DFT results

1. monoclinic Al8NbTi3 (#8): HSE06 calculated electronic band gap 0.00 eV
2. tetragonal Co9CrV2 (#123): HSE06 calculated electronic band gap 0.00 eV
3. tetragonal Sn4Cu2VZr (#99), using the ZrVCu2Ge4 cell parameters: HSE12s calculated electronic band gap 0.00 eV
4. rhombohedral IrCdF6 (#148), using the HgIrF6 cell parameters: TM (remark: doubtful: the gap is so narrow that the bands may be crossed or inverted) calculated electronic band gap 0.11 eV
5. NiZnGe6N6 (Fm-3m): r²SCAN calculated electronic band gap 0.31 eV
6. MAX-phase InZr2N, +1% strain along [0001], no Poisson relaxation: HISS calculated electronic band gap 0.00 eV
7. cubic InRhFeZr (#216): LDA calculated electronic band gap 0.00 eV
8. parawollastonite-type cadmium metasilicate, -1% [010] uniaxial strain: HSEsol calculated electronic band gap 4.31 eV [experimental value: unstrained CdSiO3 (P21/c): band gap = 5.1 eV (powder, 10 K, synchrotron UV-VUV luminescence excitation edge)]
9. cubic GaNiW6 (#200): BEEF-vdW calculated electronic band gap 0.00 eV
10. monoclinic PSN (#12): M06-SX calculated electronic band gap 3.63 eV [experimental value: Pb2ScNbO6 (alloy, Pm-3m): band gap = 3.2 eV (optical absorption edge)]
11. tetragonal lithium orthoantimonate (#139): GW (G0W0 from r2SCAN) calculated electronic band gap 4.21 eV
12. Hg2SnS2Te (I4/mmm): r²SCAN calculated electronic band gap 0.00 eV